Simulation summary

Calculations on monoclinic Al2CuSe3I in Cm, monoclinic with PET-OMat-S+D3(BJ) (machine-learned potential) yield a lowest optical phonon at the zone centre (negative if imaginary) of 39.71 cm⁻¹. Calculations on the (110) facet of tetragonal CuNiCo in P4mm, tetragonal (slab thickness = 6.9 Å) with HISS yield a density of states within about 0.2 eV of the Fermi level of 0.230 states/eV per atom, a spin polarisation near the Fermi level of -1.78 % and a largest spin moment on one atom of 2.298 μB. Calculations on substitutional Pt on the Hf site (4-fold site) in tetragonal Hf3Si2 in P4/mbm, tetragonal (1 of 24 replaced) with DFT (PBEsol) yield a substitution energy of -0.06 eV. With PBEsol+DMFT, we obtain for neutral Ba on the K site in rhombohedral Mo2BaK2O8 in R-3m, rhombohedral (calculated in a cell of 26 atoms) a largest lasting moment of a d shell in the paramagnet of 0.768 μB and a largest instantaneous moment of a d shell of 1.647 μB. With PET-OMat-S (machine-learned potential), we obtain for tetragonal AlGa2Co3 in P4/mmm, tetragonal a shear modulus (Hill average) of 71.77 GPa, a Young's modulus (Hill average) of 189.1 GPa, an elastic constant C11 of 217.5 GPa, an elastic constant C12 of 150.8 GPa, an elastic constant C13 of 147.4 GPa and an elastic constant C33 of 223.7 GPa. Calculations on neutral Nb on the Ta site (site 4 of 4) in triclinic Nb5Ta8 in P-1, triclinic (26-atom cell, Ta-rich growth conditions) with vdW-DF2 (remark: doubtful: it includes the strain energy of another functional's geometry) yield a formation energy of -0.14 eV. With r2SCAN+D3(BJ)+SOC, we obtain for IrRh4Al5 in P4/mmm (remark: doubtful: it includes the strain energy of another functional's geometry) a formation energy of -1.15 eV per atom. With DFT-LDA, we obtain for a 2D sheet of monoclinic ZrSe3 in P21/m, monoclinic (thickness of 2 layers) an ionization energy of 5.41 eV. Calculations on orthorhombic ZnSiO3 in Amm2, orthorhombic with r2SCAN meta-GGA yield a volume of 13.0 Å³ per atom. When ZnSiO3 (C2/c) is measured, the volume is 11.05 Å³/atom (diffraction). With TASK, we obtain for the (001) surface of TaIrSi in Pnma (10.9 Å film) a work function of 4.19 eV. With PET-OMAD-S (machine-learned potential), we obtain for orthorhombic CdCaBaPAs in Cmc21, orthorhombic a lowest optical phonon at the zone centre (negative if imaginary) of 59.19 cm⁻¹. Calculations on substitutional P on the S site in monoclinic FeSeS in P21/c, monoclinic (1 of 8 replaced) with r2SCAN+rVV10 yield a net spin moment of the cell of 1 μB and a largest spin moment on one atom of 0.600 μB. With PBEsol+DMFT, we obtain for cubic RuMnNbTi in F-43m, cubic a largest lasting moment of a d shell in the paramagnet of 0.077 μB, a largest instantaneous moment of a d shell of 1.880 μB and a mass enhancement of the quasiparticles of 1.202. With PET-OMAD-S (machine-learned potential), we obtain for a neutral Ge vacancy (site 1 of 4) in GeSiC in P1 (48-atom cell, from the pure elements) a formation energy of -0.56 eV. With r2SCAN0, we obtain for monoclinic RhAsP in P21/c, monoclinic an onset of strong absorption (10 per μm) of 2.228 eV, a reflectance at 589 nm of 43.75 %, a refractive index at 589 nm of 4.888, an extinction coefficient at 589 nm of 0.296, a refractive index at 193 nm of 1.923 and an extinction coefficient at 193 nm of 2.921. Calculations on tetragonal NiCo2Ir12 in I4/m, tetragonal with r2SCAN meta-GGA yield a magnetic moment of 0.41 μB per atom. With HSE06 hybrid DFT, we obtain for a neutral As-site vacancy (8-fold site) in tetragonal Ti2SiAs3 in P-4m2, tetragonal (calculated in a cell of 48 atoms) a density of states within about 0.4 eV of the Fermi level of 0.275 states/eV per atom. Calculations on the (100) facet of tetragonal InScYN3 in P4/nmm, tetragonal (slab thickness = 5.0 Å) with PET-OMAD-S+D3(BJ) (machine-learned potential) yield a surface energy of 2.83 J/m². With r2SCAN meta-GGA, we obtain for the (001) surface of SrLa5In6 in Immm (8.3 Å film) a density of states within about 0.2 eV of the Fermi level of 1.223 states/eV per atom. Calculations on a neutral Al-on-Hf antisite in HfCoAl5 in P4/mmm (28-atom cell, from the pure elements) with PET-OMat-S (machine-learned potential) yield a formation energy of 2.11 eV. Calculations on substitutional Hf on the Co site in cubic Pt3Co in Pm-3m, cubic (1 of 8 replaced) with DFT (PBEsol) yield a substitution energy of -3.58 eV. Calculations on neutral interstitial O in tetragonal Cu3Ag4 in I4mm, tetragonal (35-atom cell, Ag-rich growth conditions) with r2SCAN meta-GGA yield a formation energy of -0.58 eV. Calculations on Cs2TlCl5 in I4mm with r2SCAN+SOC yield a calculated band gap of 2.83 eV. With SG4, we obtain for neutral interstitial Au in triclinic Zn8Au3La3 in P-1, triclinic (28-site supercell, all Δμ = 0 relative to the elemental phases) (remark: doubtful: it includes the strain energy of another functional's geometry) a formation energy of 0.51 eV.